First-principles data

We ran SevenNet-l3i5 (machine-learned potential) on the (110) face of AgCuO₄ (silver copper oxide) in No. 74 (4.1 Å film) and found that its specific surface energy is 0.06 J/m2.
We ran MACE-MPA-0 (machine-learned potential) on the (101̄0) face of intermetallic NiZnGa₂ in No. 164 (6.7 Å film) and found that its specific surface energy is 0.76 J/m2.
We ran vdW-DF on the (010) face of HfTiNbN₃ (hafnium titanium niobium nitride) in No. 44 (8.7 Å film) and found that its calculated bandgap is 0.00 eV.
We ran DFT-LDA on Sb-site Pb (next to 3 S and 3 Te) in GeSb₂S₂Te₂ in No. 160 (1 in 8) and found that its substitution energy E_sub is -0.48 eV.
We ran PBE+D3 on 1H-CaAlSi (remark: doubtful: it includes the strain energy of another functional's geometry) and found that its formation enthalpy is -0.41 eV per atom.
We ran DFT (r2SCAN) on beta-molybdenum diboride in No. 166 and found that its lattice parameter along the a axis is 3.016 angstrom and its length of lattice vector c is 20.89 angstrom. In experiments on MoB2 (R-3m), a = 3.01 Å (synchrotron XRD at 0.3 GPa).
We ran DFT (PBEsol) on ordered CuHf₁.₅Zr₀.₅ in No. 8 and found that its formation enthalpy is -0.08 eV per atom.
We ran DFT-LDA on the (112̄0) face of Nb₂CN in No. 164 (10.5 Å film) and found that its E_vac − EF is 4.31 eV.
We ran DFT (PBE) on the (100) face of orthorhombic Ag₃Sn (4.9 Å film) and found that its E_vac − EF is 4.33 eV.
We ran DFT (PBE) on the (010) face of ordered In₀.₇₅Al₀.₂₅P in No. 8 (4.1 Å film) and found that its ionization potential (IP) is 5.56 eV.
We ran DFT-LDA on the (001) face of Zr₂N (zirconium nitride) in No. 136 (8.2 Å film) (remark: doubtful: it includes the strain energy of another functional's geometry) and found that its specific surface energy is 2.71 J/m2.
We ran DFT (r2SCAN) on the (001) face of B1 hafnium(III) nitride (11.4 Å film) and found that its near-Fermi-level density of states (DOS, window half-width ≈ 0.2 eV) is 0.287 states/eV per atom.
When TaWS₂Te₂ in No. 8 is calculated with rev-vdW-DF2, the calculated bandgap is 0.00 eV.
We ran PBE+D3(BJ) on a sheet of W3S4Se2 in Cm (1 layer) and found that its average nearest-neighbour interatomic distance is 2.437 angstrom, its vertical height h between the lowest and highest atoms is 3.326 angstrom, its lattice parameter along the a axis is 3.201 angstrom and its lattice constant b is 16.62 angstrom.
When SrCl2 in P-62m is calculated with HSE06@PBE, the calculated bandgap is 6.18 eV. Measurements on SrCl2 (Fm-3m) find a band gap of 7.5 eV.
We ran r2SCAN+rVV10 on the (100) face of CaPd₂P₂ (calcium palladium phosphide) in No. 139 (8.2 Å film) (remark: doubtful: it includes the strain energy of another functional's geometry) and found that its specific surface energy is 1.25 J/m2.